Compound & Space group & Case & Functional & Remark & Result & lab value \\
\hline
NaTl-type NaIn & - & - & DFT (PBEsol) & doubtful: it includes the strain energy of another functional's geometry & ΔE relative to C2/m -77.37 meV/atom & - \\
zinc-blende AlN & - & - & PBE+D3 & - & calculated minimum direct energy gap 4.171 eV & AlN (F-43m): smallest direct gap 5.93 eV (film, spectroscopic ellipsometry) \\
Mg$_2$CuZnO$_4$ & Amm2 & - & DFT (r2SCAN) & - & net spin moment 0.12 μ_B/atom & - \\
LaLiOS & P4/nmm & - & DFT (PBE) & - & crystal density 4.539 g/cm³; average distance from each atom to its closest neighbor 2.413 Å; lattice parameter along the a axis 4.021 Å; c lattice constant 8.775 Å; mean Li-site bond distance (CN = 4) 2.457 Å & - \\
Mg4TiSiO8 & F-43m & - & DFT (r2SCAN) & doubtful & conduction-band effective mass 3.98 m0 & - \\
Si$_3$Ge$_2$Sn & P3m1 & +1% biaxial strain in the (0001) plane & WC & - & energy relative to the unstrained structure 2.345 meV/atom; direction-averaged in-plane stress σ$_{ip}$ (positive for tension) 1.603 GPa & - \\
KH2PO3Te & Cm & +2.4% uniaxial strain along [010] & DFT (r2SCAN) & doubtful & directionally averaged hole effective mass (harmonic mean) 1.579 m0 & - \\
ordered InP$_{0.6}$As$_{0.4}$ & I-4m2 & - & hybrid DFT (HSE06) & - & calculated energy gap 1.01 eV & InP0.6As0.4 (alloy, F-43m): band gap 0.93 eV (film, 4 K, photoluminescence) \\